{"formula": "Sr3Pa2MgP6", "sg": "C2/m", "xc": "r2SCAN+rVV10", "formation enthalpy [eV per atom]": -1.31}
{"formula": "In5Ir2Ti4", "sg": "P2/m, no. 10", "xc": "r2SCAN", "elastic constant C11 [GPa]": 189, "elastic constant C12 [GPa]": 64.2, "elastic constant C13 [GPa]": 71.4, "elastic constant C22 [GPa]": 223, "elastic constant C23 [GPa]": 72.1, "elastic constant C33 [GPa]": 205}
{"formula": "Mg14CaSb", "sg": "Amm2, no. 38", "xc": "r2SCAN", "closest Mg–Mg contact distance [Å]": 3.10, "shortest Mg–Sb bond length [Å]": 3.14, "shortest Ca–Sb bond length [Å]": 3.16}
{"formula": "C3H5N4NaO6", "sg": "P21/c", "xc": "r2SCAN+rVV10", "in-plane m_e* [m0]": 15, "DOS effective mass m_d* of the conduction band [m0]": 17, "N_c at 300 K [per cm³]": 1.8e+21, "splitting between the lowest and second-lowest conduction bands [eV]": 0.00, "hole effective mass m_p* [m0]": 3.2, "in-plane hole effective mass [m0]": 2.1}
{"formula": "BaBiRuO6", "sg": "P312", "xc": "r2SCAN", "atomic volume [Å3/atom]": 16.3}
{"formula": "AuTeSe4", "sg": "C2/m", "xc": "r2SCAN+rVV10", "atomic volume [Å3/atom]": 25.7}
{"formula": "Sc6Fe2Ge", "sg": "Immm", "xc": "r2SCAN", "closest Fe–Fe contact distance [Å]": 2.14, "shortest Sc–Fe bond length [Å]": 2.60, "shortest Sc–Ge bond length [Å]": 2.86}
{"formula": "Ga2Co21B6", "sg": "Fm-3m, no. 225", "xc": "r2SCAN", "on-site magnetic moment m_Ga [μB]": -0.05, "on-site magnetic moment m_B [μB]": -0.09}
{"formula": "InAuS2", "sg": "P2/c, no. 13", "xc": "r2SCAN", "mean Bader charge on gold atoms [e]": 0.19, "mean Bader charge on indium atoms [e]": 1.43, "mean Bader charge on sulfur atoms [e]": -0.81}
{"formula": "BaGeP", "sg": "Pmma, no. 51", "xc": "r2SCAN+rVV10", "atomic volume [Å3/atom]": 28.1}
{"formula": "ZnRuSb6", "sg": "C2/m, no. 12", "xc": "r2SCAN+rVV10", "atomic volume [Å3/atom]": 26.3}
{"formula": "pyrope (Al2Mg3Si3O12)", "xc": "r2SCAN", "bulk modulus divided by modulus of rigidity": 1.87, "speed of sound (longitudinal) [km s⁻¹]": 9.17, "S-wave velocity V_S [km s⁻¹]": 5.13, "Debye velocity [km s⁻¹]": 5.71, "T_D [K]": 805, "minimum lattice thermal conductivity [W/m-K]": 2.4, "experiment": "longitudinal speed of sound 9.12 km/s (pyrope), transverse speed of sound 5.05 km/s (pyrope, 298 K), mean speed of sound 5.589 km/s (measured elastic constants), Debye temperature 788 K (298 K, from elastic constants)"}
{"formula": "Li5NBr2", "sg": "Immm", "xc": "r2SCAN", "magnitude of the Br quadrupole coupling constant [MHz]": 19.3, "highest zero-field quadrupole resonance frequency of the Br nuclei [MHz]": 9.81}
{"formula": "AuNb2C", "sg": "R3m, no. 160", "xc": "r2SCAN", "atomic volume [Å3/atom]": 15.0}
{"formula": "Sn3GaPt2Ca2", "sg": "Cm, no. 8", "xc": "r2SCAN", "remark": "metallic, and in good metals electrons carry most of the heat", "bulk modulus divided by modulus of rigidity": 2.04, "speed of sound (longitudinal) [km s⁻¹]": 3.73, "S-wave velocity V_S [km s⁻¹]": 2.03, "Debye velocity [km s⁻¹]": 2.27, "T_D [K]": 241, "minimum lattice thermal conductivity [W/m-K]": 0.55}
{"formula": "TbPmS3", "sg": "Pnma, no. 62", "xc": "r2SCAN", "electron effective mass along the b axis [m0]": 0.38, "effective electron mass in the c direction [m0]": 0.39, "effective electron mass in the a direction [m0]": 0.43}
{"formula": "dipotassium tetrasulfide (KS2)", "sg": "I-42d, no. 122", "xc": "r2SCAN+rVV10 shifted to the HSE06 gap", "n_∞": 1.98, "optical dielectric constant": 3.91, "n(589 nm)": 2.07, "zero-frequency electronic birefringence Δn(0)": 0.197, "birefringence Δn at 589 nm": 0.241, "ν_d": 13}
{"formula": "bromine mononitrate (NO3Br)", "sg": "P2_12_12_1, no. 19", "xc": "r2SCAN+rVV10", "energy above hull (E_hull) [meV per atom]": 40, "E_coh per atom [eV per atom]": 3.08, "D_calc [g/cc]": 3.09}
{"formula": "ThAuLiTe3", "sg": "Cmcm, no. 63", "xc": "r2SCAN+rVV10", "computed bandgap [eV]": 0.80}
{"formula": "PbLiRbS2", "sg": "C2/m, no. 12", "xc": "HSE06", "computed bandgap [eV]": 2.51}
{"formula": "AlPd4Mg5", "sg": "P4/mmm, no. 123", "xc": "r2SCAN", "plasma energy [eV]": 5.77, "square root of the mean-square Fermi velocity [×10⁵ m/s]": 8.48, "ρ·λ [×10⁻¹⁶ Ω m²]": 13.2, "smallest principal plasma frequency [eV]": 5.60, "ħω_p (max) [eV]": 5.85, "product of bulk resistivity and mean free path (ρ_0λ) along the optimal axis [×10⁻¹⁶ Ω m²]": 12.0}
{"formula": "LiGe3P3", "sg": "Pmc21", "xc": "r2SCAN", "formation enthalpy [eV per atom]": -0.21}
{"formula": "YNiPd2Ga4", "sg": "R-3m", "xc": "r2SCAN", "reflectivity for light of wavelength 450 nm [%]": 48, "reflectivity for light of wavelength 550 nm [%]": 48, "reflectivity for light of wavelength 633 nm [%]": 51, "reflectivity for light of wavelength 650 nm [%]": 52}
{"formula": "CuPdO2", "sg": "Pmmm", "xc": "r2SCAN", "net magnetic moment μ [μB/atom]": 0.00}